{"formula": "WC-type MoP", "case": "uniaxial [1-100] strain of +0.8%", "lab value": "unstrained MoP (P-6m2): volume = 14.35 Å³/atom (diffraction)", "xc": "OFR2", "atomic volume [Å³ per atom]": 14}
{"formula": "NbW4TiC6", "sg": "P-6m2, no. 187", "xc": "r²SCAN", "mass density [g/cm3]": 12.34, "⟨d_NN⟩ [Å]": 2.191, "lattice parameter a [Å]": 2.947, "cell length c [Å]": 16.97, "average distance from the Ti site to its 6 nearest neighbors [Å]": 2.234}
{"formula": "NbCoNiAl", "sg": "F-43m", "xc": "r²SCAN", "remark": "without LO-TO splitting", "highest Γ-point phonon frequency [cm-1]": 309}
{"formula": "Hf5Te", "sg": "C2/m, no. 12", "xc": "r²SCAN+SOC", "remark": "doubtful: it includes the strain energy of another functional's geometry", "ΔH_f [eV atom⁻¹]": -0.2}
{"formula": "rhombohedral LiNbO3", "sg": "R3c, no. 161", "case": "under biaxial strain of +1% in the (0001) plane", "lab value": "unstrained LiNbO3 (R-3): highest zone-centre phonon = 738 cm⁻¹ (powder, Raman scattering)", "xc": "PBEsol", "remark": "without LO-TO splitting", "highest Γ-point phonon frequency [cm-1]": 874}
{"formula": "KNa4CuO2Se", "sg": "P4/mmm, no. 123", "case": "uniaxial [001] strain of -3%", "xc": "PBEsol", "elastic strain energy [meV/atom]": 5.427, "longitudinal stress in uniaxial tension (+) or compression (−) [GPa]": -2.967}
{"formula": "SiGe3O8", "sg": "P1", "xc": "LDA", "remark": "doubtful: it includes the strain energy of another functional's geometry", "mixing energy relative to GeO2 and SiO2 in the C2 structure [meV/atom]": 8.715}
{"formula": "Cd3Zn2Te5", "sg": "R3m", "case": "+1.5% uniaxial strain along [11-20]", "xc": "HSE06", "lattice parameter a [Å]": 4.513, "cell length c [Å]": 55.48, "mass density [g/cm3]": 5.573, "⟨d_NN⟩ [Å]": 2.744, "shortest bond length from Te to its first coordination sphere [Å]": 2.662, "longest Te bond length in the first coordination shell [Å]": 2.835}